DFT results

compound & symmetry & system & functional & result & lab value \\
\hline
ZnSiAs2 & P3m1 & - & PET-OMAD-S (machine-learned potential) & volume 22 Å³ per atom & - \\
strontium calcium niobium oxide Sr3CaNb2O9 & #164 & - & PBE & formation energy -2.9 eV per atom & - \\
Al3P2As & P3m1 & - & SevenNet-l3i5 (machine-learned potential) & lowest optical phonon at the zone centre (negative if imaginary) 79.19 cm⁻¹ & - \\
YLuSi2O7 & C2 & +1% uniaxial strain along [001] & HSE06@PBE & calculated band gap 6.8 eV & - \\
SiO2 (silicon(IV) oxide) & #119 & +0.75% isotropic strain within the (100) plane & PET-OMat-S+D3(BJ) (machine-learned potential) & volume 21 Å³ per atom & unstrained SiO2 (P3221): volume = 13.03 Å³/atom (diffraction) \\
LiBSe2 & P3m1 & +1.5% biaxial strain in the (0001) plane & r²SCAN0 & calculated band gap 1.6 eV & - \\
MnFe3N & Pm-3m & -1% uniaxial strain along [110] & WC & magnetic moment 1.8 μB per atom & - \\
PdNi3GeSi & Pmma & - & r2SCAN & volume 12 Å³ per atom & - \\